DFT results

At the r²SCAN level, the (100) surface of Ga5P2As2Sb (Imm2) (8.0 Å film) (remark: doubtful: it includes the strain energy of another functional's geometry) shows a surface energy of 0.7 J m⁻².
At the PBEsol level, neutral interstitial N (Nᵢ) in ZnCu₂ (I4/mmm) (27-atom cell) shows a maximum host-atom displacement Δr_max of 0.251 Å.
According to PBEsol0, rhombohedral indium(III) oxide has a computed width of the largest electronic gap close to EF of 3.328 eV and a computed electronic gap between occupied and empty levels of 3.328 eV. In the lab, it shows an optical gap of 3.08 eV (rhombohedral (corundum-type), from the matched diffraction card and hexagonal indexing, powder, UV-visible absorption).
According to PBEsol, a (010)-oriented SnHfO₄ surface (P2₁/c) (9.6 Å film) has an ionization potential (IP) of 7.9 eV.
At the PBE level, a (100)-oriented VTaP₂ surface (Imm2) (4.9 Å film) shows a density of states within about 0.2 eV of the Fermi energy of 1.131 states/eV per atom.
At the PBE level, zinc tin arsenide (P3m1) shows an incompressibility of 50 GPa.
According to PBEsol, Nb on the W site (Nb(W)) in MoWO₆ (Cmcm) (1 in 4) has a computed width of the largest electronic gap close to EF of 0.482 eV and a computed electronic gap between occupied and empty levels of 0.000 eV.
According to PBEsol, the (100) surface of SnSi2Ge3 (I-4m2) (4.1 Å film, hydrogen-capped) has an electron affinity of 3.3 eV.
At the vdW-DF level, a (10-10)-oriented AlSc₂N₃ surface (P-3m1) (5.3 Å film) shows an ionization potential (IP) of 4.7 eV.
At the PBEsol+D3 level, a sheet of Bi3SbTe6 (Cm) (1 layer) shows an ionization potential (IP) of 5.2 eV.
At the PBEsol level, a (010) film of CoPtSi2 (about 12 Å thick (on the ordered crystal's own axes), with Ni for the outermost Pt) shows a density of states within about 0.2 eV of the Fermi energy of 0.316 states/eV per atom.
At the HSEsol level, a sheet of Sn4Pb3GeSe8 shows a computed electronic band gap of 1.4 eV.